Benchmark for PrNiO3 (Pnma)

Volume: calculated: r2SCAN+U 11.26 Å³/atom; PBE+U 11.66 Å³/atom; PBE 11.46 Å³/atom; r2SCAN 11.14 Å³/atom | experiment: 11.12 Å³/atom (diffraction); 11.11 Å³/atom (diffraction); 11.09 Å³/atom (diffraction)